| Crystal | Space group | System | Method | Remark | Result | expt. |
|---|---|---|---|---|---|---|
| Sc3SbO6 | P-3, trigonal | - | r2SCAN+D4 | - | wavenumber of the lowest optical phonon at the Γ point 75 1/cm; top of the phonon spectrum at Γ with the LO–TO correction applied 763 1/cm; smallest eigenvalue of the total (electronic + ionic) static dielectric tensor 8.94 | - |
| BiNaO2 | C2/c, monoclinic | - | r²SCAN | - | mass per unit volume 7.06 g/cm^3; energy relative to competing phases -19 meV per atom; cohesive energy per atom 3.74 eV/atom | - |
| cubic perovskite praseodymium aluminate | - | - | r²SCAN | 4f levels left out | theoretical direct band gap 3.80 eV | - |
| NbCa2O3N | Pca2_1, orthorhombic | - | r2SCAN+rVV10 | - | average volume per atom 13.4 A^3/atom | - |
| D022 hafnium trialuminide | - | - | GGA-PBEsol | - | resistivity of a square wire of width 8 nm at 300 K 27.6 μΩ·cm | - |
| CuAc2RbTeSe3 | Cmcm, orthorhombic | element: Rb | PBEsol, harmonic | - | PBEsol frequency of the lowest zone-center optical mode (imaginary given as negative) 25 1/cm; highest zone-centre vibrational frequency in PBEsol neglecting LO–TO splitting 203 1/cm; lowest phonon frequency at cell-doubling q-points (PBEsol, negative if imaginary) 16 1/cm; PBEsol frequency of the most unstable phonon mode (negative, or 0 if no mode is unstable) 0 1/cm; maximum lattice vibrational frequency at the PBEsol level 208 1/cm; centroid of the PBEsol phonon density of states 98 1/cm | - |
| ScCsO2 | R3m, rhombohedral | - | r²SCAN | - | static k value 23.9 | - |
| C15 LaRh2 | Fd-3m | - | anisotropic Eliashberg theory in r2SCAN | - | anisotropic Eliashberg Tc (r2SCAN) 0.0 K | - |
| thallium fluoride-I | - | - | r²SCAN | - | average volume per atom 21.6 A^3/atom | volume 21.91 Å³/atom (diffraction) |
| WCdBa2O6 | R-3, rhombohedral | - | a calculation of effective masses (r2SCAN on HSE06's structure, without spin-orbit coupling) | - | minimum eigenvalue of the hole effective-mass tensor 0.91 m₀; hole effective mass in the heaviest direction 1.01 m₀; vertical energy spacing from the valence band edge to the next band below 0.32 eV; smallest vertical gap to the next band up among states near the conduction band edge 0.45 eV; closest approach in energy of the top valence band to the next lower band around the VBM 0.00 eV | - |
| beta-mercuric iodate | - | - | r2SCAN+rVV10 | - | average volume per atom 15.9 A^3/atom | volume 15.78 Å³/atom (diffraction) |
| RbNaBr6 | P2/m | - | r2SCAN with independent particles and HSE06's gap, at long wavelengths | - | IPA birefringence Δn(0) in the static limit 0.638; long-wavelength refractive index (IPA) 2.01 | - |